According to DFT-HSE06, Ag3Mn3VS8 in R-3m (at the lattice parameters of Ag3Mn3VSe8) has a calculated band gap of 0.0 eV.

According to DFT-PBEsol, strontium tin oxide in Imma ([010] axis strained uniaxially by +3.6%) (remark: doubtful) has a hole mass (harmonic mean over directions) of 1.690 m_e.

At the AM05 level, Bi3O4Cl in P4/mmm shows a volume of 17 Å³/atom. Experimentally, Bi3O4Cl (C2/c) has a volume of 18.66 Å³/atom (293 K, diffraction).

According to MVS, C6F6 in P21/c has a hole mass (harmonic mean over directions) of 4.944 m_e.

According to DFT-r2SCAN, YFeNi4 in F-43m has a net magnetic moment of 0.8 μB/atom. In the lab, YFeNi4 (P6/mmm) shows a saturation moment per atom of 0.597 μB.

At the SevenNet-l3i5 (machine-learned potential) level, InSbS4 in P-1 (remark: without LO-TO splitting) shows a highest zone-center phonon frequency of 503 cm-1.

According to DFT-r2SCAN, CuPt-ordered Ga2PAs in R3m (at 0.5 GPa) has a change in volume of -0.617 %.

At the optB88-vdW level, BaAg2As2 in I4/mmm ([001] axis strained uniaxially by -0.8%) shows a density of states within about 0.2 eV of the Fermi level of 0.393 states/eV per atom, an energy relative to the unstrained cell of 0.179 meV/atom and a uniaxial stress, positive in tension of -0.347 GPa.

According to AM05+SOC, Ba2Mn2O5 in P4/mmm (remark: not the ground state) has a density of states within about 0.2 eV of the Fermi level of 0.245 states/eV per atom, a largest spin moment on one atom of 3.469 μB and a largest orbital moment on one atom, in size of 0.022 μB.

At the MS-PBEl level, SrCuF6 in R-3m (remark: doubtful: it includes the strain energy of another functional's geometry) shows a formation energy of -2.1 eV/atom.

According to DFT-PBEsol, SrPtAu4 in P-6m2 (at the lattice parameters of SrPtCu4) has a density of states within about 0.2 eV of the Fermi level of 0.183 states/eV per atom.

At the PET-OMAD-S (machine-learned potential) level, ZnPbTe2 in P4/mmm shows an elastic constant C44 of 12.62 GPa, a Poisson's ratio (Hill average) of 0.306, a longitudinal speed of sound in a polycrystal of 3.118 km/s, a transverse speed of sound in a polycrystal of 1.650 km/s and an elastic Debye temperature of 179.5 K.

According to DFT-PBEsol, FeCo2 in Cmmm (remark: not the ground state) has a net magnetic moment of 0.6 μB/atom.

According to MS0, WSn2S3Te2Se in Cm has a density of states within about 0.2 eV of the Fermi level of 0.517 states/eV per atom.

According to rVV10, C12H4F4Cl2Se2 in P-1 (remark: doubtful: the cell isn't fully relaxed) has a formation energy of -0.3 eV/atom.

According to DFT-r2SCAN, hexasodium disilicate in P2/c has a volume of 13 Å³/atom.